## NiAlF6 (P-1)
r2SCAN+U results
formation energy: -2.81 eV per atom

## SrMg2N2 (P-3m1)
diffusion Monte Carlo on cohesion (with LDA's fixed nodes, against r2SCAN) results
ΔE_coh (DMC − DFT): -0.11 eV per atom

## lithium metatitanate (C2/c)
r²SCAN results
bulk elastic modulus: 136 GPa

## LaCo4B4 (P42/n)
PBE results
volume: 10.7 Å³ per atom

## LuNi4Cd (F-43m)
PBE results
density: 10.18 g/cm^3
formation energy ΔE_cp relative to the most competing phases: -52 meV atom⁻¹
cohesive energy per atom: 4.35 eV per atom
total density of states (TDOS) at E_F: 0.75 per eV per atom

## CaAl2Se4 (Cccm)
r2SCAN's harmonic phonons, and in part a learned potential's expansion of a structure that it relaxed and DFT didn't results
band-gap ZPR with r2SCAN phonons: -168 meV
ΔE_g(300 K) vs. the clamped-nuclei gap (r²SCAN phonons): -331 meV
band gap temperature coefficient near 300 K (r2SCAN phonons): -0.798 meV/K

## K2LiYP2 (Ibam)
HSEsol results
calculated E_g^dir: 1.95 eV
density: 2.40 g/cm^3
formation energy ΔE_cp relative to the most competing phases: 51 meV atom⁻¹

## KCuMnSe2 (Cccm)
PBE results
formation energy: -0.69 eV per atom

## BS2ClF6 (P1)
rev-vdW-DF2 results
calculated band-gap energy: 2.90 eV

## RbRuBr6 (R-3m)
r²SCAN results
μ_0M (r2SCAN): 0.00 T

## marcasite lithium superoxide (Pnnm), compare: mixture
PBEsol results
volume calculated with the PBEsol functional: 8.42 Å³ per atom
PBEsol formation enthalpy ΔH_f at 0 K: -0.978 eV per atom
largest atomic magnetic moment calculated with the PBEsol functional: 0.00 μB
measured: volume = 9.61 Å³/atom (diffraction)

## La2IrSi (I4_1md)
r²SCAN results
density: 8.19 g/cm^3
cohesive energy per atom: 5.75 eV per atom
total density of states (TDOS) at E_F: 0.94 per eV per atom